First-principles data

| formula | space group | case | theory | atomic volume [Å³ per atom] | experiment |
|---|---|---|---|---|---|
| orthorhombic WRuCN | Pmn2₁ | - | LDA | 10 | - |
| rhombohedral Ni3Se2 | R32 | - | PBE | 15 | volume = 15.21 Å³/atom (diffraction) |
| tetragonal NiPt₂Fe₂ | I4mm | - | PET-OMat-S (machine-learned potential) | 13 | - |
| calcite-type manganese(II) carbonate | - | -1% biaxial strain in the (10-10) plane | MACE-MPA-0 (machine-learned potential) | 11 | unstrained MnCO3 (R-3c): volume = 10.29 Å³/atom (295 K, diffraction) |